{"compound": "ZnO", "space_group": "F-43m", "method": "HSE06+D3", "calculated band gap [eV]": 2.43, "experimental value": "band gap = 3.27 eV (zinc blende)"}
{"compound": "Zn2AlO2N", "space_group": "Cmc21", "method": "HSE06 with spin-orbit coupling where it matters, over all directions", "average electron effective mass [m₀]": 0.31}
{"compound": "Sr5Ge2N6", "space_group": "C2/c", "method": "DFT (r2SCAN)", "ρ [g cm⁻³]": 4.88, "decomposition energy (negative if stable) [meV/atom]": -24, "cohesive energy per atom [eV per atom]": 4.30}
{"compound": "HfTa5C6", "space_group": "C2/m", "method": "DFT (PBEsol)", "bulk elastic modulus [GPa]": 329}
{"compound": "orthorhombic Mg₂(BO₃)F", "space_group": "Pnma, no. 62", "method": "DFT (r2SCAN)", "net magnetic moment μ [Bohr magnetons per atom]": 0.00}
{"compound": "Ti(CO3)2", "space_group": "Pa-3", "method": "r2SCAN+rVV10", "ρ [g cm⁻³]": 2.66, "decomposition energy (negative if stable) [meV/atom]": 38, "cohesive energy per atom [eV per atom]": 6.17}
{"compound": "Mg2CdTeSe2", "space_group": "Cmc21", "method": "hybrid DFT (HSE06)", "calculated minimum direct band gap [eV]": 2.78, "calculated E_g (with SOC) [eV]": 2.59}
{"compound": "monoclinic Gd₂Mo₃O₁₂", "space_group": "C2/c, no. 15", "system": "point defect V_Mo×", "method": "DFT (r2SCAN)", "change in total cell magnetization due to one vacancy [μB]": -2}
{"compound": "famatinite-type InGa3P4", "space_group": "I-42m", "method": "TASK", "calculated energy difference ΔE_g between the smallest direct and fundamental band gaps in TASK [eV]": 0.09}
{"compound": "orthorhombic Ca₂ScO₃", "space_group": "Immm, no. 71", "method": "DFT (r2SCAN)", "elastic shear modulus [GPa]": 96, "Young modulus [GPa]": 234}
{"compound": "orthorhombic InF", "space_group": "Pbcm, no. 57", "method": "r2SCAN+rVV10", "volume per atom [Å^3/atom]": 18.8}
{"compound": "HgCd4Te5", "space_group": "I-4", "method": "hybrid DFT (HSE06)", "calculated minimum direct band gap [eV]": 1.17, "calculated E_g (with SOC) [eV]": 0.87, "experimental value": "HgCd4Te5 (alloy, F-43m): band gap = 1.05 eV (300 K, optical transmission)"}
{"compound": "hexagonal Ti₃SnN₂ (20-21)", "space_group": "P6₃/mmc, no. 194", "method": "DFT (r2SCAN)", "surface formation energy [J m-2]": 1.41}
{"compound": "monoclinic Li₂ZnGeO₄", "space_group": "Pc, no. 7", "method": "r2SCAN+rVV10", "bulk elastic modulus [GPa]": 94}
{"compound": "tetragonal Pd₄Cu₅ (301)", "space_group": "I4/mmm, no. 139", "method": "RPBE", "energy of oxygen adsorption with the revised Perdew–Burke–Ernzerhof (RPBE) functional [eV]": 1.211, "energy of adsorption of OOH (GGA-RPBE) [eV]": 3.78, "RPBE adsorption energy of O relative to that of OOH [eV]": -2.56}
{"compound": "orthorhombic ordered Cu₂Se₂.₅S₀.₅", "space_group": "Pmmn, no. 59", "system": "point defect V_Cu×", "method": "DFT (r2SCAN)", "change in total cell magnetization due to one vacancy [μB]": 0.00}
{"compound": "orthorhombic LaAg(CO₃)₂", "space_group": "Pmc2₁, no. 26", "method": "hybrid DFT (HSE06)", "volume per atom [Å^3/atom]": 13.6}
{"compound": "monoclinic ScPuO₄", "space_group": "P2/c, no. 13", "method": "DFT (r2SCAN)", "heat of formation [eV per atom]": -3.38}
{"compound": "monoclinic SrRh₃P₂ (001)", "space_group": "C2/m, no. 12", "method": "DFT (PBEsol)", "surface formation energy [J m-2]": 1.37}
{"compound": "L11 PtAg", "space_group": "R-3m, no. 166", "method": "DFT (r2SCAN)", "volume per atom [Å^3/atom]": 16.0}
{"compound": "La4WSi5O18", "space_group": "Pm", "method": "DFT (r2SCAN)", "volume per atom [Å^3/atom]": 14.4}
{"compound": "tetragonal Hf₄NbN₄ (001)", "space_group": "I4/m, no. 87", "method": "DFT (r2SCAN)", "remark": "on (001), next to Hf", "final-state energy for NH₃ dissociation onto adjacent sites (r2SCAN) [eV]": -2.40}
{"compound": "tetragonal Cu₃AsS₄", "method": "hybrid DFT (HSE06)", "calculated minimum direct band gap [eV]": 1.25, "calculated E_g (with SOC) [eV]": 1.17, "ρ [g cm⁻³]": 4.43, "decomposition energy (negative if stable) [meV/atom]": -31, "experimental value": "band gap = 1.2 eV, density = 4.38 g/cm³ (luzonite)"}
{"compound": "Y3NTe3", "space_group": "P21/c", "method": "DFT (r2SCAN)", "net magnetic moment μ [Bohr magnetons per atom]": 0.00}